Crystal  Space group  System  Method  Remark  Result  observed
Sb2Te2S  R-3m, no. 166  -  HSE06  -  calculated direct gap Eg^dir 0.47 eV  -
BaLaAuS3  Cmcm, no. 63  -  HSE06  -  calculated direct gap Eg^dir 2.71 eV; calculated band-gap energy (incl. SOC) 2.52 eV  -
BaSrZr2O6  Cmmm, no. 65  -  HSE06  -  calculated direct gap Eg^dir 4.97 eV; calculated band-gap energy (incl. SOC) 4.69 eV  -
ZnAl2GeN4  I-42m  -  HSE06  -  calculated direct gap Eg^dir 4.27 eV  -
Ba2ErBiO6  C2/m  -  HSE06  4f levels left out  calculated direct gap Eg^dir 3.88 eV; calculated band-gap energy (incl. SOC) 3.85 eV  -
Sn2(PO4)Cl  Ama2, no. 40  -  HSE06  -  calculated direct gap Eg^dir 3.54 eV; calculated band-gap energy (incl. SOC) 3.49 eV  -
ordered Sn0.5Ge0.5O2  P-42_1m, no. 113  -  HSE06  -  calculated direct gap Eg^dir 3.09 eV; calculated band-gap energy (incl. SOC) 3.09 eV; density 6.67 g/cc; energy relative to the most stable decomposition products 41 meV/atom  -
RbClF  I4/mmm  -  HSE06  -  calculated direct gap Eg^dir 4.66 eV  -
Hg7As4Br6  Pa-3  no spin  r²SCAN+rVV10  -  calculated direct gap Eg^dir 1.81 eV  -
ZrTe4  I4_1/a, no. 88  -  HSE06  -  calculated direct gap Eg^dir 1.32 eV; calculated band-gap energy (incl. SOC) 1.08 eV  -
Sr2MgWO6  P21/c  -  r2SCAN  -  calculated direct gap Eg^dir 3.47 eV  Sr2MgWO6 (I4/m): band gap 3.6 eV (powder, diffuse reflectance)
defect chalcopyrite HgGa2Te4  I-4  -  HSE06  -  calculated direct gap Eg^dir 1.48 eV; calculated band-gap energy (incl. SOC) 1.16 eV; density 6.16 g/cc; energy relative to the most stable decomposition products -21 meV/atom  density 6.481 g/cm³ (tetragonal defect chalcopyrite type, X-ray density)